1. AlGa₄P₄Sb [Imm2, No. 44], -3% biaxial strain in the (001) plane: MACE-MPA-0 (machine-learned potential) (remark: without LO-TO splitting) highest zone-center phonon 435 cm-1
2. SiGe9 [I-4m2], +1.6% uniaxial strain along [110], other dimensions held: LDA (remark: without LO-TO splitting) highest zone-center phonon 394 cm-1
3. Na₄H₂O₂BrCl [Pm, No. 6]: r²SCAN (remark: without LO-TO splitting) highest zone-center phonon 3772 cm-1
4. ordered SnS₀.₂₅Te₀.₇₅ [R3̄m, No. 166], +1% uniaxial strain along [11-20]: r²SCAN (remark: without LO-TO splitting) highest zone-center phonon 180 cm-1
5. InSr₅ [R32, No. 155]: MACE-MPA-0 (machine-learned potential) (remark: without LO-TO splitting) highest zone-center phonon 123 cm-1
6. AgRbF₂ [R3̄m, No. 166]: PET-MAD-S 1.6+D3(BJ) (machine-learned potential) (remark: without LO-TO splitting) highest zone-center phonon 490 cm-1
7. ordered Mg₀.₅Hg₀.₅O [C2/c, No. 15]: SevenNet-l3i5 (machine-learned potential) (remark: without LO-TO splitting) highest zone-center phonon 617 cm-1
8. CuSrAsF [P4/nmm, No. 129]: vdW-DF2 (remark: without LO-TO splitting) highest zone-center phonon 274 cm-1
9. ordered Sc₀.₅Ga₀.₅N [R3̄m, No. 166], +2% uniaxial strain along [0001]: r²SCAN (remark: without LO-TO splitting) highest zone-center phonon 646 cm-1
10. γ-magnesium orthogermanate, +2% biaxial strain in the (001) plane: r²SCAN (remark: without LO-TO splitting) highest zone-center phonon 749 cm-1 [measured: unstrained Mg2GeO4 (Fd-3m): highest zone-centre phonon = 777 cm⁻¹ (powder, Raman)]
11. ZnBa₂ [Amm2, No. 38]: PET-OMat-S (machine-learned potential) (remark: doubtful: it relaxed to a cell whose proportions differ from the given one's by over 8%; without LO-TO splitting) highest zone-center phonon 93 cm-1
12. NiB₄ [R3̄m, No. 166], -1% biaxial strain in the (0001) plane: r²SCAN (remark: without LO-TO splitting) highest zone-center phonon 972 cm-1